{"compound": "In2GaAs3", "space_group": "#44", "system": "(1 0 0) surface, 6.3 Å thick film", "method": "AM05", "ionization potential [eV]": 4.81}
{"compound": "zinc-blende ZnSe", "system": "(1 1 0) surface, 13.9 Å thick film", "method": "rev-vdW-DF2", "ionization potential [eV]": 5.79, "lab value": "ionisation energy = 6.82 eV ((110) face, photothreshold)"}
{"compound": "theta-aluminum oxide", "system": "(0 0 1) surface, 5.5 Å thick film", "method": "LDA", "ionization potential [eV]": 6.87}
{"compound": "Hg2STe", "space_group": "#160", "system": "(11-20) surface, 6.6 Å thick film", "method": "GGA-PBEsol", "ionization potential [eV]": 5.21}
{"compound": "Ba2SnO4", "space_group": "I4/mmm", "system": "(001) surface, 6.7 Å film", "method": "GGA-PBEsol", "ionization potential [eV]": 3.64}
{"compound": "MgGeAs2", "space_group": "I-42d", "system": "(110) surface, 8.4 Å film", "method": "LDA", "ionization potential [eV]": 5.25}
{"compound": "wurtzite indium(III) phosphide", "space_group": "#186", "system": "(10-10) surface, 3.6 Å thick film", "method": "LDA", "ionization potential [eV]": 5.44, "lab value": "InP (phase not stated): ionisation energy = 5.69 eV (photothreshold)"}
{"compound": "bismuth telluride chloride (BiTeCl)", "space_group": "#186", "system": "isolated sheet, 2-layer", "method": "r²SCAN+D3(BJ)", "remark": "doubtful", "ionization potential [eV]": 7.09}
{"compound": "BiSbSe2Te", "system": "sheet", "method": "GGA-PBEsol", "ionization potential [eV]": 5.59}
{"compound": "diamond cubic Si", "space_group": "Fd-3m", "system": "(110) surface, 3.8 Å film, hydrogen-capped", "method": "rSCAN", "ionization potential [eV]": 5.31}
{"compound": "Al5GaN6", "space_group": "#157", "system": "(10-10) surface, 4.7 Å thick film", "method": "LDA", "ionization potential [eV]": 5.56}
{"compound": "brookite (titania)", "system": "(0 1 0) surface, 13.9 Å thick film", "method": "GGA-PBE", "ionization potential [eV]": 7.74, "lab value": "TiO2 (phase not stated): ionisation energy = 7.3 eV"}
{"compound": "chalcopyrite cadmium germanium arsenide", "system": "(1 1 0) surface, 12.6 Å thick film", "method": "r²SCAN", "ionization potential [eV]": 5.23}
{"compound": "Bi5SbSeTe8", "system": "neutral antisite selenium on the tellurium sublattice (SeTe) (site 3 of 8) in a sheet, supercell size: 30 atoms", "method": "HSEsol", "ionization potential [eV]": 5.72}
{"compound": "MgZn3O4", "space_group": "#38", "system": "(0 1 0) surface, 7.9 Å thick film", "method": "LDA", "ionization potential [eV]": 6.10}
{"compound": "PbSiGe2", "space_group": "P3m1", "system": "(11-20) surface, 4.2 Å film", "method": "GGA-PBEsol", "ionization potential [eV]": 4.86}
{"compound": "yttrium hexaboride (YB6)", "space_group": "#221", "system": "(1 1 1) surface, 4.7 Å thick film", "method": "GGA-PBE", "ionization potential [eV]": 4.50}
{"compound": "wurtzite boron nitride", "system": "(10-10) surface, 8.8 Å thick film", "method": "r²SCAN", "ionization potential [eV]": 6.54}
{"compound": "tungsten disulphide (WS2)", "space_group": "#194", "system": "isolated sheet, 3-layer", "method": "HSE06@PBE", "ionization potential [eV]": 5.33, "lab value": "WS2 (R3m): ionisation energy = 5.74 eV (film, 1 layer)"}
{"compound": "zircon-type calcium chromate", "system": "(1 1 0) surface, 7.8 Å thick film", "method": "r²SCAN+rVV10", "remark": "doubtful", "ionization potential [eV]": 7.70}
{"compound": "zinc tin antimonide (ZnSnSb2)", "system": "(110)-cut slab, thickness: approx. 9 Å", "method": "r²SCAN", "ionization potential [eV]": 4.68}
{"compound": "zinc-blende magnesia", "system": "(1 1 0) surface, 6.4 Å thick film", "method": "r²SCAN+rVV10", "ionization potential [eV]": 5.84, "lab value": "MgO (Fm-3m): ionisation energy = 6.7 eV (MIES)"}
{"compound": "MoCrO5S", "space_group": "Pm", "system": "sheet, 2 layers", "method": "HSEsol", "remark": "doubtful", "ionization potential [eV]": 8.86}
{"compound": "CdSiN2", "space_group": "#160", "system": "(11-20) surface, 7.9 Å thick film", "method": "GGA-PBE", "ionization potential [eV]": 5.12}
{"compound": "BiIr2NbS8", "space_group": "#31", "system": "isolated sheet, 1-layer slab", "method": "LDA", "remark": "doubtful", "ionization potential [eV]": 5.98}
{"compound": "SrZnNF", "space_group": "P4/nmm", "system": "(100) surface, 7.3 Å film", "method": "AM05", "ionization potential [eV]": 4.25}
{"compound": "Zr3SeS5", "system": "isolated sheet", "method": "GGA-PBEsol", "ionization potential [eV]": 6.20}
{"compound": "ZrSSe", "space_group": "#12", "system": "isolated sheet, 1-layer slab", "method": "PBE+D3(BJ)", "ionization potential [eV]": 5.78}
{"compound": "Ge2TeSe", "space_group": "#160", "system": "(11-20) surface, 8.1 Å thick film", "method": "GGA-PBE", "ionization potential [eV]": 4.81}
{"compound": "MoSSe", "space_group": "#156", "system": "isolated sheet, 3-layer", "method": "r²SCAN+D3(BJ)", "remark": "doubtful", "ionization potential [eV]": 4.82}
{"compound": "LiAg2Br3", "space_group": "Cmmm", "system": "(100) surface, 8.4 Å film", "method": "GGA-PBEsol", "ionization potential [eV]": 5.04}
{"compound": "InSbSeTe2", "space_group": "R3m", "system": "sheet, 1 layer", "method": "optB86b-vdW", "remark": "doubtful", "ionization potential [eV]": 5.46}